Computed values

LDA run on TaV2W3 (space group Cmmm, orthorhombic) finished: volume = 15 Å³ per atom
PBEsol run on FePdNi6 (space group P4/mmm), +1.5% biaxial strain in the (001) plane finished: volume = 11 Å³ per atom
PBEsol run on BrCuFLi (space group P3m1, trigonal) finished: volume = 17 Å³ per atom
rigid-ion Morse (force field) run on ordered ZrGe0.5Si0.5O4 (space group R3m, rhombohedral) finished: volume = 25 Å³ per atom
r²SCAN run on Al7Nb3Ru2 (space group Fmmm, orthorhombic), biaxially strained by -1% in the (100) plane finished: volume = 15 Å³ per atom
PBEsol run on S2TeZn3 (space group P3m1, trigonal) finished: volume = 22 Å³ per atom
PBEsol run on HfVO4 (space group I-4m2), started as I-4m2 finished: volume = 12 Å³ per atom
PET-OMAD-S (machine-learned potential) run on ordered Zr2In0.5Al0.5N (space group P-6m2, hexagonal), biaxially strained by +1% in the (0001) plane finished: volume = 17 Å³ per atom
r²SCAN run on Ba3O9TaTi2 (space group P4/mmm, tetragonal), biaxially strained by -1% in the (001) plane finished: volume = 13 Å³ per atom
PET-MAD-S 1.6 (machine-learned potential) run on AgAl12CuIr2 (space group P3m1, trigonal), under 15 GPa pressure finished: volume = 14 Å³ per atom
PBEsol run on Hf3WTi2N6 (space group C2/m) finished: volume = 10 Å³ per atom
SevenNet-l3i5 (machine-learned potential) run on ZrNbN2 (space group P4/mmm), -2.4% biaxial strain in the (110) plane finished: volume = 11 Å³ per atom
r²SCAN run on cubic perovskite O3PbZr, Pmmm initial structure finished: volume = 14 Å³ per atom; vs observed: O3PbZr (Pbam): volume 14.27 Å³/atom (100 K, diffraction)
PBEsol run on HfMoO8Ti2 (space group C2/m, monoclinic) finished: volume = 11 Å³ per atom
PET-MAD-S 1.6 (machine-learned potential) run on Al2NP (space group P-4m2) finished: volume = 15 Å³ per atom
PBEsol+D3 run on CdHgSe2 (space group Pmn21) (remark: doubtful: this method may have relaxed the cell to another structure than the given one) finished: volume = 27 Å³ per atom
PBEsol run on Ru2TaTi (space group P4/mmm, tetragonal), biaxially strained by +1% in the (110) plane finished: volume = 15 Å³ per atom
EAM (force field) run on Co2Ni2Pd (space group R-3m, rhombohedral), under 20 GPa pressure finished: volume = 11 Å³ per atom
r²SCAN run on ordered Sn0.5Si0.5Ge2Pb (space group Amm2, orthorhombic), biaxially strained by +1.5% in the (010) plane finished: volume = 29 Å³ per atom
optB88-vdW run on Au3FeZr2 (space group R-3m, rhombohedral) (remark: doubtful) finished: volume = 18 Å³ per atom
r²SCAN run on B2 AuLi finished: volume = 15 Å³ per atom
PBE run on O2V (space group I4/m, tetragonal) finished: volume = 12 Å³ per atom; vs observed: O2V (P21/c): volume 9.84 Å³/atom (diffraction)
PET-OMat-S+D3(BJ) (machine-learned potential) run on SiS2-type BeCl2 finished: volume = 22 Å³ per atom; vs observed: volume 22.58 Å³/atom (diffraction)
PBE run on L10 NiPt (space group P4/mmm, tetragonal), nonmagnetic calculation finished: volume = 13 Å³ per atom